Simulation summary

Compound	Symmetry	Case	Method	Volume per atom [Å³/atom]	lab value
tausonite (strontium titanium oxide)	-	-	PET-OMAD-S+D3(BJ) (machine-learned potential)	11.5	volume = 11.85 Å³/atom (diffraction)
rock-salt GaAs	Fm-3m	-	r2SCAN meta-GGA	18.9	GaAs (F-43m): volume = 22.59 Å³/atom (diffraction)
ordered W0.5Mo0.5S1.25Se0.75	P3m1	biaxial ε_∥ = -3%, (0001) plane	PBE+D3(BJ)	17.3	-
A15 Mo3Ga	Pm-3n	at 4.5 GPa	r2SCAN meta-GGA	14.8	Mo3Ga (Pm-3n) at ambient pressure: volume = 15.05 Å³/atom (2 K, diffraction)
PbAg2AsI	P3m1	biaxial ε_∥ = +1.5%, (0001) plane	DFT (PBE)	29.3	-
Cu2Al3	P-3m1	-	DFT (PBE)	15.0	-
Sn2SSe	Pmn21	-	DFT-LDA	24.3	-
hexagonal diamond elemental silicon	-	biaxial ε_∥ = +2.4%, (0001) plane	DFT (PBEsol)	20.9	unstrained Si (Fd-3m): volume = 20.02 Å³/atom (298 K, diffraction)
ordered Mg0.25Zn0.75O	Pmm2	biaxial ε_∥ = -1%, (001) plane	DFT (PBEsol)	11.8	-
Nb2V2Mg2O9	P-3c1	-	PBE+U	11.5	-
Zn2MgO3	Cm	biaxial ε_∥ = +1.2%, (100) plane	r2SCAN meta-GGA	12.0	-
Ga2In2N3As	R3m	-	r2SCAN meta-GGA	16.4	-
ordered In0.875Al0.125P0.25As0.75	Pm	under 4 GPa pressure	DFT (PBE)	26.2	-
In2GaAlO6	P-6m2	-	r2SCAN meta-GGA	11.2	-
CrMoO4	Cmm2	+1% uniaxial deformation along [100]	DFT (PBE)	10.6	-
CoPdGeSi	Pmn21	-	DFT (PBE)	14.1	-